DFT results

We ran LDA on an isolated sheet of SnPtSSe₃ (C2/m) (2 monolayers) and found that its calculated minimum vertical band gap is 0.875 eV.
When an isolated sheet of Ga₂TeSe (P3m1) (3 monolayers) is calculated with r²SCAN (remark: doubtful), the electron affinity χ is 4.24 eV.
In the lab, CdS (F-43m) shows a band gap of 2.42 eV (sphalerite, 298 K). When zinc-blende CdS (F-43m) is calculated with LDA, the calculated energy band gap is 0.94 eV.
When a neutral Al vacancy in GaAlP2 (I-42d) (32-atom cell, from the pure elements) is calculated with PBEsol, the ΔEf is 4.75 eV.
We ran PBEsol on a (001) slab of FeTi₂S₄ (C2/m) (15.2-Å-thick slab) and found that its WF is 5.04 eV.
When the point defect Y(Zr) in HfTiZr₂O₈ (C222) (site fraction 1/6) is calculated with PET-OMat-S (machine-learned potential), the substitutional energy is 1.64 eV.
When SnSi3GeC3 (Cm) is calculated with PET-MAD-S 1.6 (machine-learned potential), the formation energy is 0.34 eV atom⁻¹.
In the lab, RbBiO2 (C2/c) shows a = 8.062, b = 8.389, c = 5.981 Å (single crystal, single-crystal diffraction, on the paper's own axes). When RbBiO₂ (C2/c) is calculated with PBE, the unit-cell parameter a is 8.208 Å, the lattice parameter b is 8.871 Å, the cell length c is 6.094 Å, the mass per unit volume is 5.914 g/cc, the nearest-neighbor distance averaged over all atoms is 2.297 Å and the conventional unit cell angle β is 124.3 degrees.
When NiCo₂Ge₂ (P3m1) is calculated with LDA, the unit-cell parameter a is 3.829 Å and the cell length c is 4.791 Å.
We ran PBE on MnCo₂ZnF₈ (Pm) and found that its average distance from Co to its 6 nearest neighbors is 2.069 Å and its average distance from Mn to its 6 nearest neighbors is 2.141 Å.
We ran PBE on PtSeTe (P3m1) (remark: doubtful: it includes the strain energy of another functional's geometry) and found that its formation energy is -0.35 eV atom⁻¹.
When the neutral point defect Scᵢ in scandium monotelluride (ScTe) (P6₃/mmc) (periodic cell with 32 atoms) is calculated with PBEsol, the mean density of states in a window of roughly ±0.4 eV centred on EF is 0.705 states/eV per atom.
When a (110) film of RhPd (about 8 Å thick ({100} on the underlying cubic axes), with Fe for the outermost Pd) is calculated with PBEsol, the mean density of states in a window of roughly ±0.2 eV centred on EF is 1.370 states/eV per atom, the spin polarization P close to the Fermi level is 17.08 % and the highest spin moment of any atom is 3.108 μB.
When the (111) surface of AuIn2 (Fm-3m) (11.3 Å film) is calculated with PET-OMat-S (machine-learned potential), the specific surface energy is 0.45 J/m^2.
We ran PBE0@PBE on an isolated sheet of MoSeTe (P3̄m1) (1 monolayer) (remark: doubtful) and found that its electron affinity χ is 3.50 eV.
When the (110) surface of ZrS (P4/nmm) (10.2 Å film) is calculated with PBE, the nearest-neighbor distance averaged over all atoms is 2.566 Å, the separation of the film's two opposite outermost atomic planes is 8.320 Å and the min. internuclear distance is 2.513 Å.
When SrCa₂F₆ (I4/mmm) is calculated with r²SCAN, the unit-cell parameter a is 3.922 Å and the cell length c is 16.75 Å.
We ran PBEsol on rock-salt strontium telluride (Fm3̄m) and found that its polycrystalline P-wave velocity is 3.622 km/s, its aggregate shear-wave velocity VS is 2.101 km/s and its θD^el is 209.8 K.
When Sc₆In₂CN (Fm3̄m) is calculated with r²SCAN, the formation energy is -1.09 eV atom⁻¹.
When an isolated sheet of bismuth telluride (Bi₂Te₃) (R3̄m) (3 monolayers) is calculated with PBE+D3(BJ), the energy of cleavage is 0.46 J/m^2.
When Bi substituting for Se (site 2 of 5) in Hf2Sn2S3Se5 (Pm) (1 in 10) is calculated with PBEsol (remark: doubtful: it includes the strain energy of another functional's geometry), the substitutional energy is 1.06 eV.
When Sn₄InSb₃Se₁₀ (Pm) is calculated with revPBE (remark: doubtful: it includes the strain energy of another functional's geometry), the formation energy is -0.29 eV atom⁻¹.
When InAlPSb (Pm) is calculated with PET-MAD-S 1.6 (machine-learned potential), the formation energy is -0.31 eV atom⁻¹.
When a (010) slab of mattagamite (cobalt ditelluride) (6.3-Å-thick slab) is calculated with PBE, the nearest-neighbor distance averaged over all atoms is 2.558 Å, the separation of the film's two opposite outermost atomic planes is 5.063 Å and the min. internuclear distance is 2.548 Å.